First-principles data

Al1 N1 O8 Sc4 Si1 (space group P21/c) was studied in LDA, where its calculated electronic band gap equals 3.55 eV.

Within PET-OMat-S (machine-learned potential), Ba1 Bi1 K1 (space group P-62m) is found to have an elastic stiffness c44 of 12.30 GPa, a Poisson's ratio (Voigt–Reuss–Hill average) of 0.256, a v_L (polycrystal) of 2.618 km/s, a transverse sound velocity v_t of the polycrystalline aggregate of 1.499 km/s and a θ_D from the mean sound velocity of 140.4 K.

GeSiC (space group P-3m1) was studied in rVV10, where its average DOS within approximately ±0.2 eV of the Fermi level equals 0.176 states/eV per atom.

Ni3CuInBi (space group P3m1) was studied in PET-OMat-S (machine-learned potential), where its lowest optical phonon frequency at Γ (imaginary shown as negative) equals 44.48 cm⁻¹.

Na2VS2F (space group C2/m) (at 8 GPa) was studied in PBEsol, where its unit-cell edge length a equals 5.610 Å, its lattice constant b equals 3.226 Å, its cell parameter along the c axis equals 9.113 Å, its crystallographic density D_x equals 3.625 g/cm3, its average nearest-neighbour interatomic distance equals 2.292 Å and its shortest bond length from F to its first coordination sphere equals 2.244 Å.

Within r²SCAN+D3(BJ), As1 S2 Sb2 (space group C2/m) ((100) in-plane biaxial strain of +1.5%) is found to have an atomic volume of 24.9 Å3/atom. When unstrained As1 S2 Sb2 (C2/m) is measured, the volume is 24.04 Å³/atom (diffraction).

Within SevenNet-0 (machine-learned potential), La3 Lu1 O9 Sc2 (space group P3m1) ((0001) in-plane biaxial strain of -3%) is found to have an atomic volume of 13.8 Å3/atom.

C8H8Br4 (space group P21/c) was studied in rVV10 (remark: doubtful), where its conduction-band effective mass equals 2.24 m₀.

Within rev-vdW-DF2, Hf2 S2 Sn1 Te6 Ti1 (space group P2/m) is found to have a calculated electronic band gap of 0.00 eV.

Ir1 Ru7 (space group Fm-3m) was studied in RPA@PBEsol (remark: doubtful: it includes the strain energy of another functional's geometry), where its E_f equals 0.05 eV atom⁻¹.

O5 Sc2 Sr2 (space group P4/mmm) (under uniaxial strain of -3% in the [100] direction) was studied in PBEsol, where its atomic volume equals 14.2 Å3/atom.

Fe6CoPt2Ru (space group P4mm) was studied in PBEsol, where its average DOS within approximately ±0.2 eV of the Fermi level equals 0.921 states/eV per atom, its degree of spin polarisation around E_F equals -27.90 % and its largest on-site spin moment equals 2.884 Bohr magnetons.

Si1 Sn1 Ta3 (space group Cmmm) was studied in LDA (remark: doubtful: it includes the strain energy of another functional's geometry), where its E_f equals -0.15 eV atom⁻¹.

B20 CoSi (space group P213) (under uniaxial strain of +1% in the [111] direction) was studied in MACE-MPA-0 (machine-learned potential), where its strain energy equals 1.138 meV/atom and its applied uniaxial stress (σ > 0 for tension) equals 3.370 GPa.

Within HSE06, Cd1 O2 S2 Sr2 Zn1 (space group P3m1) (lattice fixed to that of Ba2CdZnO2S2) is found to have a calculated electronic band gap of 2.90 eV.

Within r²SCAN, Bi1 Ge1 Se2 Y4 (space group Imma) is found to have an atomic volume of 26.4 Å3/atom.

Mn1 Sn6 (space group Cmcm) (4 GPa) was studied in r²SCAN, where its atomic volume equals 23.8 Å3/atom.

Nb5B6 (space group Cmmm) (+1% uniaxial strain along [010]) was studied in r²SCAN, where its atomic volume equals 10.9 Å3/atom.

Al1 Er1 Si2 (space group P-3m1) was studied in PET-OMat-S (machine-learned potential), where its atomic volume equals 19.3 Å3/atom.

Within HSE06+D3, C1 F2 O1 S1 (space group P21/c) is found to have a calculated electronic band gap of 5.01 eV.

Within PET-OMat-S (machine-learned potential), Gd2 O2 Sc1 (space group I4/mmm) is found to have an elastic stiffness c44 of 15.33 GPa, a Poisson's ratio (Voigt–Reuss–Hill average) of 0.231, a v_L (polycrystal) of 3.248 km/s, a transverse sound velocity v_t of the polycrystalline aggregate of 1.921 km/s and a θ_D from the mean sound velocity of 218.2 K.

Within r²SCAN, Ge1 Hg1 O3 (space group R-3c) is found to have a calculated electronic band gap of 0.53 eV.

F6 Sr1 Ti1 (space group R-3m) was studied in PBEsol, where its Hill shear modulus equals 15.57 GPa, its VRH Young's modulus equals 43.14 GPa, its elastic stiffness c11 equals 85.90 GPa, its elastic stiffness c12 equals 64.66 GPa and its elastic stiffness c13 equals 36.29 GPa.

Within PBEsol, Al1 Ga2 In1 Mn2 (space group Pmm2) (ordered Pmm2 structure with 100% unlike-atom pairs) is found to have a crystallographic density D_x of 6.515 g/cm3 and an average nearest-neighbour interatomic distance of 2.517 Å.